Calculated properties

Ta3O7F [Cmmm, no. 65] | DFT-r2SCAN | atomic volume 12.1 Å^3/atom
intermetallic CsSnBi [Cmc21, no. 36] | DFT-r2SCAN | LTC in the direction of easiest heat flow at room temperature from the phonon Boltzmann equation at the r2SCAN level 1.19 W/(m K)
Y3NbO7 (yttrium niobium oxide) [C2221, no. 20], (011)-oriented surface | DFT-r2SCAN | ionization potential 6.41 eV
Al2WCN2 [P3m1] | DFT-r2SCAN | shear modulus G 132 GPa | Young's modulus 337 GPa
intermetallic MnCo3 [R-3m, no. 166] | DFT-r2SCAN | magnetic moment 2.27 μB per atom; vs measured: Co0.75Mn0.25 (alloy, Fm-3m): saturation moment per atom = 0.5 μB (magnetisation)
Cs6MgTl6Ge6 (cesium magnesium thallium germanide) [R-3, no. 148] | DFT-r2SCAN | magnetic moment 0.00 μB per atom
InNbO3 (indium niobium oxide) [R3m, no. 160] | DFT-r2SCAN | optical permittivity ε_opt 7.45 | lowest zone-center optical phonon frequency 86 1/cm | wavenumber of the highest vibrational mode at the Brillouin zone center with TO–LO splitting 705 1/cm | average frequency of the IR-active modes 109 1/cm
YNi2InO7 [Imma], temperature: 300 | r2SCAN+U | phonon thermal conductivity in the c direction at room temperature from the BTE with r2SCAN+U force constants 4.23 W/(m K)
LiThAgAs2 [P3m1] | HSEsol | formation energy from the elements -0.97 eV per atom
vanadyl arsenate (VO(AsO4)) [P4/n, no. 85], temperature: 300 | HSE06+D3 | BTE-predicted c-direction phonon thermal conductivity κph at room temperature in HSE06 3.41 W/(m K)
YInSe2 (yttrium indium selenide) [R-3m, no. 166] | r2SCAN+rVV10 | bulk modulus 43 GPa
LiNiH3 (lithium nickel hydride) [Pm-3m, no. 221] | DFT-r2SCAN | √⟨v_F²⟩ 8.58 10⁵ m/s | ωp,a 6.30 eV | b-axis plasma energy ħω_p 6.30 eV | plasma frequency along the c axis 6.30 eV
intermetallic LiTb3Ir2 [P-3m1, no. 164] | DFT-r2SCAN | crystallographic density Dx 11.63 g/cm^3 | D(EF) 0.45 per eV per atom
ZnSi8S [R3m, no. 160] | DFT-r2SCAN | calculated direct gap Eg^dir 1.14 eV
mercury(II) telluride (HgTe) [Pnma, no. 62], carriers: electrons | DFT-HSE06 | me* (HSE06, lightest direction) 0.12 m0 | HSE06 conduction-band effective mass in the heavy-mass direction 0.91 m0 | assured m*_DOS,e (HSE06) 0.83 m0 | Nv*K* (electrons, HSE06) 7 | assured HSE06 conduction-band complexity factor 7 | minimum same-k energy spacing from the lowest conduction band to the next near the conduction band minimum in HSE06 0.03 eV
ordered Zr0.5Ti0.5O2 [P21, no. 4] | r2SCAN+rVV10 | atomic volume 10.6 Å^3/atom
CoAlO3 [R3c], temperature: 300 | r2SCAN+U | maximum directional κL at room temperature from the r2SCAN+U phonon Boltzmann transport equation 68.25 W/(m K) | average κL at room temperature without isotope scattering (r2SCAN+U, phonon BTE) 60.71 W/(m K) | four-phonon scattering fraction for heat-carrying modes at room temperature from the Boltzmann transport equation with r2SCAN+U 1.7 % | phonon mean free path at 50% cumulative lattice thermal conductivity at room temperature (BTE, r2SCAN+U) 109.0 nm | κL along a at room temperature (BTE, r2SCAN+U) 56.84 W/(m K) | r2SCAN+U phonon thermal conductivity in the b direction at room temperature from the Boltzmann transport equation 56.84 W/(m K)
Ti2VSn [P42/mmc] | DFT (LDA) | crystallographic density Dx 6.94 g/cm^3 | formation energy ΔEcp relative to the most competing phases 75 meV per atom | D(EF) 1.99 per eV per atom
BaCdSiS4 [Ama2] | DFT-PBEsol | piezoelectric coefficient e33 along the direction of its maximum 0.21 C m⁻² | piezoelectric charge coefficient d33 along the direction of its maximum 4.5 pC/N | largest g33 over all crystal orientations 57.7 mV m/N | maximum shear-mode piezoelectric charge coefficient 9.0 pC/N | hydrostatic piezoelectric strain constant 4.2 pC/N | max. k_t² 0.9 %
Al2CaGe2As2 [R-3m, no. 166] | r2SCAN+rVV10 | atomic volume 22.7 Å^3/atom
GaLiSiSe4 [I-4, no. 82] | r2SCAN+rVV10 | magnetic moment 0.00 μB per atom
BaLaSe2 (barium lanthanum selenide) [R-3m, no. 166] | DFT-PBEsol | crystallographic density Dx 5.91 g/cm^3 | formation energy ΔEcp relative to the most competing phases 24 meV per atom | D(EF) 0.44 per eV per atom
Ca2InGa2GeSi2O12F [P21/m] | DFT-HSE06 | calculated electronic band gap 4.23 eV
intermetallic SrAu2Sn2 [I4/mmm, no. 139] | DFT-r2SCAN | formation energy from the elements -0.55 eV per atom